- ordered In0.75Ga0.25P (#25), (001)-plane biaxial strain: +1.5%: PBEsol calculated VBM–CBM gap 0.64 eV; vs expt.: In0.75Ga0.25P (P63mc): band gap 1.6 eV (nanostructure, 10 K, photoluminescence assigned to band-to-band emission)
- InPO4 (#152), applied [1-100]–[11-20] shear of +1.5%: HSE06@PBE calculated VBM–CBM gap 5.00 eV; vs expt.: unstrained InPO4 (orthorhombic, Cmcm): band gap 4.5 eV